PBEsol gives RbK3Ge2As4 (space group Cm) (+2% uniaxial deformation along [100], cell otherwise fixed) (remark: doubtful) a static permittivity of 13.

MACE-MPA-0+D3(BJ) (machine-learned potential) gives La2O3 (space group Pnma) an energy of formation of -3.6 eV/atom. In experiments on La2O3 (A-type hexagonal, P-3m1), the formation enthalpy is -1793.7 kJ/mol, or -3.7181 eV/atom.

PBEsol gives intermetallic PtPd2Li (space group P4/mmm) a bulk modulus of 166 GPa.

r2SCAN+D3(BJ) gives the sodium platinum iodide Na2PtI6 (space group R-3) (+3% uniaxial strain parallel to [11-20]) an energy relative to the unstrained cell of 2.044 meV/atom and a uniaxial stress, positive in tension of 0.624 GPa.

r2SCAN+SOC gives Ca2Cu3 (space group P-3m1) a volume of 24 Å³/atom.

HISS predicts that w-boron nitride (space group P63mc) ([1-100]–[11-20] shear strain: +3.38%) has a lowest optical phonon at the zone centre (negative if imaginary) of 499.4 cm⁻¹.

HSE06 predicts that the hafnium gold boride Hf2AuB2 (space group Cmmm) (remark: doubtful: it includes the strain energy of another functional's geometry) has an energy of formation of -0.8 eV/atom.

optB86b-vdW predicts that intermetallic PtPd4Bi (space group C2/m) has a computed band gap of 0.0 eV.

PET-OMAD-S (machine-learned potential) predicts that Nb2RuAl3 (space group R-3m) has an energy of formation of -0.5 eV/atom.

PBEsol+DMFT gives VW2Si2Ge (space group Cmmm) a largest lasting moment of a d shell in the paramagnet of 0.245 μB, a largest instantaneous moment of a d shell of 1.857 μB and a mass enhancement of the quasiparticles of 1.109.

PBEsol predicts that t-lanthanum vanadate has a bulk modulus of 116 GPa. Experimentally, LaVO4 (I41/amd) has a bulk modulus of 93 GPa (nanostructure, high-pressure XRD).

r2SCAN predicts that Hg2Mg2S3Se (space group R3m) (-3% equibiaxial strain in (11-20)) has an energy relative to the unstrained cell of 11.40 meV/atom and a mean in-plane stress, positive in tension of -2.384 GPa.

vdW-DF3-opt2 gives Zn3CaSe3Te (space group R3m) a mean electron mass of 0.11 m_e.

HSE06 predicts that the cadmium lead fluoride CdPbF6 (space group R-3) (in the unit cell of CdRhF6) has a computed band gap of 4.5 eV.

PBEsol predicts that intermetallic Zr3Mo (space group Immm) (remark: without LO-TO splitting) has a top optical phonon of 194 cm-1.

PBEsol predicts that intermetallic AlSn3Cu2 (space group Fmm2) has an energy of formation of 0.0 eV/atom.

MACE-MPA-0 (machine-learned potential) predicts that Hg2Cd2SSe3 (space group P3m1) has an energy of formation of -0.4 eV/atom.

TPSSh gives Zn2OSe (space group I-42d) a computed band gap of 1.4 eV.

r2SCAN predicts that Sc3P2Se (space group Immm) (in the unit cell of Sc3As2Se) has a lowest optical phonon at the zone centre (negative if imaginary) of 128.6 cm⁻¹.

PET-OMat-S (machine-learned potential) predicts that Sr2Ba4Te3S3 (space group Cm) has an energy of formation of -1.9 eV/atom.

optB88-vdW predicts that the tantalum platinum silicide TaPt6Si4 (space group P-6m2) has a computed band gap of 0.0 eV.

PET-OMat-S+D3(BJ) (machine-learned potential) gives Al3As3Si3Se2S (space group P31m) an energy of formation of -0.4 eV/atom.

PET-OMAD-S (machine-learned potential) predicts that NbV2In3 (space group C2/m) (remark: without LO-TO splitting) has a top optical phonon of 236 cm-1.

rVV10 predicts that PdPt3S8 (space group P-3m1) has a computed band gap of 0.0 eV.